GGA-PBEsol predicts that Lu2GaAl2N5 [I-4m2, tetragonal] has a CBM effective mass of 0.27 m₀.
r²SCAN predicts that K2NaZnF6 [Fm-3m, cubic] (remark: without LO-TO splitting) has a top zone-centre optical mode of 487 1/cm.
r²SCAN gives RbMgSbCl6 [P312, trigonal] a volume of 31.8 Å^3/atom.
GGA-PBEsol predicts that ReAlGe [P4/nmm, tetragonal] has a calculated minimum vertical band gap of 0.860 eV.
HISS predicts that HgSnSeTe [P3m1, trigonal] (lattice parameters set to HgZnSeTe values) has a calculated VBM–CBM gap of 0.00 eV.
r2SCAN-L predicts that Ba4N2FCl [R-3m, rhombohedral] has a volume of 25.0 Å^3/atom.
r²SCAN predicts that VMoSb4 [Cm, monoclinic] has a length of lattice vector a of 10.05 angstrom, a lattice parameter b of 3.624 angstrom, a length of lattice vector c of 8.104 angstrom, a calculated density of 8.277 g/cm3, an average nearest-neighbor distance of 2.773 angstrom and a lattice angle β of the conventional cell of 120.5 °.
r²SCAN gives CaZn5Te6 [P3m1, trigonal] a reciprocal of the direction-averaged inverse hole effective mass of 0.407 m₀.
vdW-DF3-opt1 gives AuNiP [P4/nmm, tetragonal] a volume of 14.3 Å^3/atom.
WC predicts that Ba2Ag [P-3m1, trigonal] has a DOS near EF (about ±0.2 eV) of 0.768 states/eV per atom, a mean carrier speed at the Fermi energy of 4.548 10⁵ m/s, a direction-averaged Drude plasma frequency of 3.230 eV, a bare in-plane plasma frequency ωp,ab of 3.103 eV, a free-carrier plasma energy in the c direction of 3.470 eV and a direction-averaged resistivity scaling figure of merit (ρ0λ) of 23.32 10⁻¹⁶ Ω m².
As measured, In0.5Al0.5N (alloy, wurtzite, P63mc) has an optical gap of 2.56 eV (film, sputtered on sapphire, degenerate n-type 10^20-10^21 cm-3, Burstein-Moss shifted). HSE gives ordered In0.5Al0.5N [P3m1, trigonal] (at p = 2.5 GPa) a calculated VBM–CBM gap of 2.22 eV.
r2SCAN+SOC predicts that beta1-V2H has a DOS near EF (about ±0.2 eV) of 0.699 states/eV per atom and a mean carrier speed at the Fermi energy of 3.558 10⁵ m/s.
r²SCAN predicts that Ti3Mo3Ge2Si [P-62m, hexagonal] (-2% [0001] uniaxial strain) (remark: without LO-TO splitting) has a top zone-centre optical mode of 453 1/cm.
BEEF-vdW predicts that KDyTe2 [R-3m, rhombohedral] has a net magnetization of 1.21 Bohr magnetons per atom.
PET-OMat-S (machine-learned potential) gives NiAu7 [Fm-3m] a volume of 17.1 Å^3/atom.
optB88-vdW predicts that Sr2PtAl [R3m] (remark: without LO-TO splitting) has a top zone-centre optical mode of 296 1/cm.
Experiment gives SnO2 (P42/mnm) a = 4.74, c = 3.187 Å (powder, room-temperature XRD) and a density of 6.992 g/cm³ (cassiterite, X-ray density). r²SCAN gives rutile SnO2 a length of lattice vector a of 4.766 angstrom, a length of lattice vector c of 3.208 angstrom, a calculated density of 6.869 g/cm3, an average nearest-neighbor distance of 2.062 angstrom and a mean interatomic distance between tin and its 6 nearest neighbouring atoms of 2.067 angstrom.
r²SCAN predicts that BaMg2O3 [Immm, orthorhombic] has a distance from barium to the furthest atom in its first coordination sphere of 2.911 angstrom.
MACE-MPA-0 (machine-learned potential) predicts that K2HfNbO6 [Fm-3m, cubic] has a volume of 13.9 Å^3/atom.
r²SCAN gives Lu2Ga2P2SbAs [P2, monoclinic] a calculated density of 6.670 g/cm3, an average nearest-neighbor distance of 2.496 angstrom, a length of lattice vector a of 4.304 angstrom, a lattice parameter b of 6.536 angstrom, a length of lattice vector c of 6.620 angstrom and a lattice angle β of the conventional cell of 90.89 °.
mBJ predicts that BeCdSi2P4 [I-4, tetragonal] has a reciprocal of the direction-averaged inverse hole effective mass of 0.392 m₀.
r2SCAN+D3(BJ) gives Zr3MoPd2Si3 [Amm2, orthorhombic] an E_form of -0.95 eV/atom.
PET-OMat-S (machine-learned potential) predicts that Ta2Nb3VN6 [P-6m2, hexagonal] has a bulk modulus K of 326 GPa.
MACE-MPA-0 (machine-learned potential) predicts that HfTiZn [P4/nmm] has a lowest zone-center optical phonon frequency (negative if imaginary) of 79.82 1/cm.
GGA-PBEsol gives L12 VRh3 a lowest zone-center optical phonon frequency (negative if imaginary) of 134.2 1/cm.
r2SCAN+D3(BJ) predicts that TlGaSSe [P6_3mc, hexagonal] (+2.4% isotropic strain within the (0001) plane) has a volume of 26.5 Å^3/atom.
LDA predicts that RbKTl2Br2Cl2 [P2/m, monoclinic] has a calculated VBM–CBM gap of 2.91 eV.
When MnSe (P63mc) is measured, the volume is 24.70 Å³/atom (diffraction). HSE gives MnSe [R-3m, rhombohedral] a volume of 20.3 Å^3/atom.
HSE gives Ba2AgAs [R-3m, rhombohedral] a calculated minimum vertical band gap of 1.226 eV.
GGA-PBEsol gives Sr3In2SnGe [Imm2, orthorhombic] a DOS near EF (about ±0.2 eV) of 0.309 states/eV per atom, a G_VRH of 24.70 GPa, an E_Hill of 60.91 GPa, a Poisson's ratio (Hill) of 0.233, a polycrystalline longitudinal sound velocity of 3.704 km s⁻¹ and a S-wave velocity of the polycrystalline material of 2.185 km s⁻¹.
r²SCAN gives Ca4Cd2SbAsBi2 [Cm, monoclinic] a calculated density of 5.670 g/cm3, an average nearest-neighbor distance of 2.972 angstrom, a length of lattice vector a of 17.70 angstrom, a lattice parameter b of 4.582 angstrom, a length of lattice vector c of 7.218 angstrom and a lattice angle β of the conventional cell of 90.25 °.
In the lab, ScAgSe2 (orthorhombic, AgErSe2 type, P212121) shows a density of 5.33 g/cm³ (X-ray density). r²SCAN predicts that ScAgSe2 [P2/m] has a calculated density of 5.422 g/cm3, an average nearest-neighbor distance of 2.632 angstrom, a length of lattice vector a of 6.808 angstrom, a lattice parameter b of 3.963 angstrom, a length of lattice vector c of 7.058 angstrom and a lattice angle β of the conventional cell of 91.15 °.